First-principles data

At the DFT-r2SCAN level, Co₈IrTa₂Ti [Cm] shows a density of states within about 0.4 eV of the Fermi level of 1.015 states/eV per atom.
In the lab, Pd3V (I4/mmm) shows a shear modulus of 75.5 GPa (ultrasonic sound velocities at 10 MHz). At the SevenNet-l3i5 (machine-learned potential) level, L12 Pd₃V (remark: not the ground state) shows a shear modulus (Hill average) of 66.14 GPa, a Young's modulus (Hill average) of 176.6 GPa, an elastic constant C11 of 234.0 GPa, an elastic constant C12 of 150.7 GPa, an elastic constant C44 of 90.19 GPa and a Poisson's ratio (Hill average) of 0.335.
When unstrained HgSe (F-43m) is measured, the highest zone-centre phonon is 133 cm⁻¹ (90 K, Raman scattering). According to DFT-PBEsol, zincblende HgSe ((001) biaxial strain, ε∥ = +4.5%, ε⊥ = 0) (remark: without LO-TO splitting) has a top optical phonon of 100 cm⁻¹.
According to DFT-PBEsol, Ga5AlN6 [P3m1] (-2.4% biaxial strain in the (0001) plane) has a lattice constant a of 3.094 Å, a lattice constant c of 15.65 Å, a density of 5.886 g/cm³, a mean distance to the nearest neighbour of 1.907 Å, a shortest distance from N to its first shell of neighbours of 1.887 Å and a longest distance from N to its first shell of neighbours of 1.949 Å.
According to DFT (LDA), GaAlIn₄Se₃S₃ [Cm] (biaxially strained by +1% in the (001) plane) has a mean electron mass of 0.24 electron masses.
At the MACE-MPA-0 (machine-learned potential) level, ordered Hf₀.₄Zr₀.₆Se₂ [I4/mmm] shows a volume of 23.7 Å³ per atom.
At the rigid-ion Morse (force field) level, Ba2ZrTiO6 [Fm-3m] (-0.5% uniaxial strain along [111]) shows a volume of 13.7 Å³ per atom.
At the DFT-PBEsol level, ordered Sc₀.₅Al₀.₅N [C2/m] (biaxially strained by +2% in the (001) plane) shows a lowest optical phonon at the zone centre (negative if imaginary) of 152.2 cm⁻¹, a mean electronic relative permittivity of 8.186 and a long-wavelength refractive index (mean over directions) of 2.861.
According to DFT (LDA), a sheet of MnBi2Te4 has a largest spin moment on one atom of 4.005 μB.
According to WC, TiWAl [P-6m2] has a density of states at the Fermi level of 0.445 states/eV per atom and a mean Fermi velocity of 5.066 10⁵ m/s.
According to PBE+D3(BJ), InCuO₂ [P4mm] has an energy of formation of -0.74 eV per atom.
At the PET-MAD-S 1.6+D3(BJ) (machine-learned potential) level, CuAu-ordered Al₀.₅Ga₀.₅N shows a lowest optical phonon at the zone centre (negative if imaginary) of 263.9 cm⁻¹.